| Crystal | Symmetry | System | measured | Functional | Remark | Result |
|---|---|---|---|---|---|---|
| fluorite terbium dioxide | Fm-3m, #225 | 4f electrons in the valence | volume 11.81 Å³/atom (diffraction) | BLYP | - | V/N 13.0 A^3/atom |
| BBe2HO4 | Pbca, #61 | - | - | r2SCANh | - | optical permittivity ε_opt 2.50 |
| Ba2GaTe5Y | Cmc21, #36 | - | a = 4.441, b = 20.035, c = 14.053 Å (153 K, diffraction, on the paper's own axes) | r2SCANh | - | a 4.483 Å; lattice parameter b 20.408 Å; c 14.264 Å |
| scheelite-type barium molybdate | - | - | highest zone-centre phonon 892 cm⁻¹ (spontaneous Raman) | DFT-LDA | without LO-TO splitting | maximum zone-center phonon frequency (no LO-TO splitting) 905 cm-1 |
| δ-AsNaSe2 | - | on the r2SCAN+rVV10 structure | AsNaSe2 (gamma, monoclinic Pc): band gap 1.87 eV (powder, 300 K, diffuse reflectance) | LAK | - | calculated direct band gap 1.33 eV |
| CoS2 | Pa-3 | - | bulk modulus 94 GPa (X-ray diffraction in a diamond anvil cell) | revPBE | - | K0 112 GPa |
| potassium trimolybdate | C2/c, #15 | - | - | DFT-LDA | - | a 13.765 Å; lattice parameter b 7.613 Å; c 8.671 Å; lattice parameter β 99.52 degrees |
| tetradymite-type Sb2SeTe2 | R-3m, #166 | - | - | vdW-DF-cx | - | compressional wave velocity vp 3.30 km/s; transverse acoustic velocity 1.93 km/s; Debye characteristic temperature 198 K |
| InPS4 | I-4 | - | band gap 3.44 eV | revPBE+D3 | - | calculated direct band gap 2.48 eV |
| cubic europium(II) fluoride | - | - | a = 5.808 Å (fluorite type (C1)) | PBE0 | - | a 5.856 Å |
| orthorhombic calcium silicon nitride | - | - | - | DFT (PBEsol) | - | heat of formation -1.36 eV per atom |
| L12 Au3Pd | - | - | - | OFR2 | - | a 4.040 Å |
| bismuth silicon oxide | I23, #197 | - | - | r2SCAN+D4 | - | heat of formation -1.52 eV per atom |
| strontium chromate | P21/c, #14 | - | a = 7.065, b = 7.376, c = 6.741 Å (monazite-type, P21/n setting, powder XRD, on the paper's own axes) | r2SCAN+rVV10 | - | a 6.696 Å; lattice parameter b 7.346 Å; c 8.560 Å; lattice parameter β 126.84 degrees |
| B2 RhY | Pm-3m, #221 | - | a = 3.41 Å (CsCl type, 298 K) | r2SCAN meta-GGA | - | a 3.417 Å |
| hafnium tin carbide MAX phase | - | - | - | DFT-LDA | - | heat of formation -0.86 eV per atom |